rhombohedral InSe, +1.5% [1-100]/[0001] shear strain | PBEsol+D3 (remark: without LO-TO splitting) | ω_max(Γ) 234 cm^-1 [measured: unstrained InSe (γ (3R), R3m): highest zone-centre phonon = 225 cm⁻¹ (single crystal, A1 nonpolar mode, Raman scattering)]
gadolinium indium oxide GdInO3 (R-3c, #167) | DFT-PBEsol | electron effective mass m* 0.39 mₑ
ScNa2O6Cl (R-3, #148) | MACE-MPA-0 (machine-learned potential) | modulus of rigidity (Hill average) 56.87 GPa | modulus of elasticity (Hill average) 145.7 GPa | elastic tensor component C11 191.9 GPa | elastic tensor component C12 85.84 GPa | elastic tensor component C13 58.77 GPa | elastic tensor component C33 205.3 GPa
ordered K0.5Na0.5AgTe (P-3m1, #164) | DFT (LDA) (remark: doubtful: the gap is so narrow that the bands may be inverted) | hole effective mass (harmonic mean over directions) 0.076 mₑ
NaK2H2F (Cm, #8) | DFT (r2SCAN) (remark: without LO-TO splitting) | ω_max(Γ) 912 cm^-1
rubidium palladium carbide Rb2PdC2 (P-3m1, #164) | evGW@r2SCAN | theoretical smallest valence-to-conduction band gap at the same k-point 2.745 eV [measured: smallest direct gap = 2.77 eV (powder, diffuse reflectance)]
CdLiSeI (R3m, #160), in the unit cell of LiHgSeI | GW (G₀W₀@PBE) | theoretical bandgap 2.4 eV
intermetallic ScCuAg (I4mm, #107) | DFT-PBEsol | bulk modulus B 110 GPa
lanthanum nickel antimonide LaNiSb (P63/mmc, #194) | HSEsol+SOC | density of electronic states g(E) within roughly 0.2 eV on either side of the Fermi level 0.270 states/eV per atom
zirconium vanadium chromium germanide Zr4V3CrGe4 (C2/m, #12) | DFT (r2SCAN) | lattice constant a 5.274 Å | cell length b 14.39 Å | c 5.274 Å | calculated density 7.136 g/cc | mean nearest-neighbour (NN) spacing 2.640 Å | lattice angle β of the conventional cell 90.36 °
ordered In1.5Al0.5S3 (Cm, #8), +3.6% [100]/[010] shear strain | rVV10 (remark: without LO-TO splitting) | ω_max(Γ) 507 cm^-1
intermetallic Pt2RhAl (P4/mmm, #123) | HSE12 | softest optical mode frequency at q = 0 (negative if unstable) 99.62 cm^-1
CsCl-type InRh | MACE-MPA-0 (machine-learned potential) | V/N 17 A^3/atom [measured: volume = 16.32 Å³/atom (diffraction)]
ScLaPS (R3m, #160) | SCAN | density of electronic states g(E) within roughly 0.2 eV on either side of the Fermi level 0.357 states/eV per atom | average v_F 6.344 10⁵ m/s
silver thorium bromide Ag2ThBr6 (P-31m, #162) | BEEF-vdW | modulus of rigidity (Hill average) 4.16 GPa | modulus of elasticity (Hill average) 11.14 GPa | elastic tensor component C11 22.33 GPa | elastic tensor component C12 11.61 GPa | elastic tensor component C13 5.83 GPa
CuInSiTe3Se (P1) | DFT-PBEsol | theoretical bandgap 0.8 eV